DFT-LDA run on Ga4NPAs2 [P3m1], under 2 GPa finished: density of states within about 0.2 eV of the Fermi level = 0.073 states/eV per atom
r2SCAN meta-GGA run on double perovskite MoFeBa2O6 [Fm-3m], -1.6% equibiaxial strain in (110) finished: density = 6.746 g/cm³, mean distance to the nearest neighbour = 2.127 Å, shortest distance from Mo to its first shell of neighbours = 1.940 Å, longest distance from Mo to its first shell of neighbours = 1.951 Å, strain normal to the (110) plane = 1.145 %
r2SCAN meta-GGA run on Mg3HfAu4 [P4/mmm] finished: formation energy = -0.6 eV per atom
r²SCAN+D3(BJ) run on Sn4Pt [Ccce], shear strain of +2.25% between the [010] and [001] directions finished: calculated band gap = 0.0 eV; vs observed: unstrained Sn4Pt (orthorhombic Sn4Pt type, Ccce): band gap = 0 eV (metallic, no gap)
DFT (PBEsol) run on white tin (Sn) finished: volume = 27 Å³ per atom; vs observed: volume = 27.05 Å³/atom (diffraction)
r2SCAN meta-GGA run on Hf3Si3N8 [C2] (remark: doubtful) finished: hole mass (harmonic mean over directions) = 3.547 m_e
r2SCAN meta-GGA run on MgMnRh2 [Fm-3m] (remark: not the ground state) finished: elastic constant C12 = 120.2 GPa, elastic constant C44 = 95.36 GPa, largest spin moment on one atom = 3.864 μB, Poisson's ratio (Hill average) = 0.299, longitudinal speed of sound in a polycrystal = 5.383 km/s, transverse speed of sound in a polycrystal = 2.881 km/s
mBJ run on FeAsP [P2/m] finished: hole mass (harmonic mean over directions) = 0.534 m_e
DFT-LDA run on BiCoHf3 [P21/m] finished: density of states within about 0.2 eV of the Fermi level = 0.844 states/eV per atom
DFT (PBEsol) run on CuAgTa [P4/nmm] finished: formation energy = 0.1 eV per atom
r2SCAN meta-GGA run on CoAuMnGe [F-43m] finished: density of states within about 0.2 eV of the Fermi level = 0.355 states/eV per atom, mean Fermi velocity = 5.296 10⁵ m/s, spin polarisation near the Fermi level = -40.87 %, largest spin moment on one atom = 4.085 μB
DFT (PBEsol) run on Li2ScGaSe2Te2 [P1] finished: formation energy = -0.9 eV per atom
r2SCAN meta-GGA run on AlGaB2As4 [P1] finished: hole mass (harmonic mean over directions) = 0.207 m_e, energy relative to the Amm2 order = 17.37 meV/atom
SevenNet-0 (machine-learned potential) run on InAgPdCu [Pmm2] finished: shear modulus (Hill average) = 18.83 GPa, Young's modulus (Hill average) = 53.37 GPa, Poisson's ratio (Hill average) = 0.417, longitudinal speed of sound in a polycrystal = 3.669 km/s, transverse speed of sound in a polycrystal = 1.384 km/s, elastic Debye temperature = 183.4 K
vdW-DF-cx run on Al4In2P5Sb [P3m1], under biaxial strain of +1.5% in the (10-10) plane, other dimensions fixed finished: calculated band gap = 0.3 eV
r2SCAN meta-GGA run on CdZn2Hg3S3Se3 [Cm] finished: electron effective mass = 0.06 electron masses